## Be6S5O in P31m, -0.8% biaxial strain in the (0001) plane
PBEsol+D3(BJ) results
ε(0): 7.7

## LiAgAlGaS4 in #82
r2SCAN results
ε(0): 7.6

## InAl3Sb4 in Pmm2, +0.8% uniaxial strain along [100]
PBEsol results
remark: doubtful
ε(0): 14.7

## Sc2ZnSnN4 in Pm
PBEsol results
remark: doubtful
ε(0): 13.7

## Cd3PClI2 in #6
r2SCAN results
ε(0): 8.5

## AgPb2Br5 in C2/c, at 1.5 GPa
r2SCAN results
ε(0): 36.9

## CaCdAsH in #186, ε_[11-20] = +0.5%, uniaxial
GAM results
remark: doubtful
ε(0): 23.3

## NaInSe2 in #122, lattice parameters set to NaGaSe2 values
PBEsol results
ε(0): 8.8

## BaSrS2O8 in R-3
PBEsol results
ε(0): 9.2

## CaNiF6 in #148, +4.5% [1-100] uniaxial strain, lateral dimensions fixed
r2SCAN results
ε(0): 5.6

## Be3Mg3S5Te in #156
PBEsol results
ε(0): 8.0

## SrIn2O4 in P21
PBEsol results
ε(0): 12.9
experiment: SrIn2O4 (Pnma): static permittivity 11.2 (polycrystal, infrared reflectivity)

## SrH2PbO2BrCl in #8, ε_[100] = +2%, uniaxial
r2SCAN results
ε(0): 12.4

## Au3AlRh2S6 in #12
r2SCAN results
ε(0): 11.4

## Cs3LaIn2S6 in #8
PBEsol results
ε(0): 15.0

## KNaPb2Br6 in R3, +2.4% uniaxial strain along [1-100]
PBEsol results
ε(0): 16.2